Calculated properties

Be2GaN2Cl in P-6m2, on the lattice of Be2LuN2Cl / PBE (remark: doubtful) / ⟨ε<sub>∞</sub>⟩ 6.676 / long-wavelength index of refraction (isotropic average) 2.584
TiSiO4 in F-43m, at 3 GPa / rigid-ion Morse (force field) / cell volume per atom 19.5 Å3/atom
cubic Ni in Fm-3m, #225 / MEAM (force field) / Hill-averaged shear modulus G<sub>H</sub> 93.11 GPa / Young's modulus (Voigt–Reuss–Hill average) 239.8 GPa / second-order elastic constant C<sub>11</sub> 261.7 GPa / second-order elastic constant C<sub>12</sub> 151.1 GPa / second-order elastic constant C<sub>44</sub> 132.0 GPa / Hill-averaged Poisson ratio 0.287; vs experiment: shear modulus 80 GPa, Young's modulus 210 GPa (approximate), C11 250 GPa (single crystal, 298 K, demagnetised), C12 153 GPa (fcc, 300 K), C44 125 GPa (fcc), Poisson's ratio 0.3 (annealed)
rhombohedral Al<sub>2</sub>BiLuO<sub>6</sub> in R3, #146, +2.4% equibiaxial strain in (0001), other strain components zero / PBE / m<sub>h</sub>* (harmonic average over directions) 1.771 m_e / mean biaxial stress (tension positive) 9.853 GPa
SiNb2N3 in P-3m1 / PET-OMat-S (machine-learned potential) (remark: without LO-TO splitting) / ω<sub>max</sub>(Γ) 703 cm⁻¹
orthorhombic Ge<sub>3</sub>SiZr<sub>4</sub> in Pmm2, #25 / PBE / density of electronic states g(E) within roughly 0.2 eV on either side of the Fermi level 0.353 states/eV per atom
rhombohedral Cr<sub>2</sub>GeSiTe<sub>6</sub> in R3, #146 / r2SCAN+rVV10 / formation energy -0.31 eV per atom
trigonal AlInN<sub>2</sub> in P3m1, #156, +3% [0001] uniaxial strain / PBE / lowest zone-center optical phonon frequency (negative if imaginary) 143.0 cm⁻¹
tetragonal BGaP<sub>2</sub> in P-4m2, #115, (001) in-plane biaxial strain of -1% / LDA (remark: doubtful: the gap is so narrow that the bands may be crossed or inverted) / calculated electronic band gap 0.05 eV
Sr2HfPbO6 in P4/mmm / LDA / calculated lowest direct band-gap energy E<sub>dir</sub> 1.060 eV
face-centered cubic Pt / GFN1-xTB (tight binding) / cell volume per atom 17.3 Å3/atom; vs experiment: volume 15.08 Å³/atom (diffraction)
rhombohedral GeN<sub>2</sub>Zn in R-3m, #166 / PBE / average electron effective mass 0.43 m_e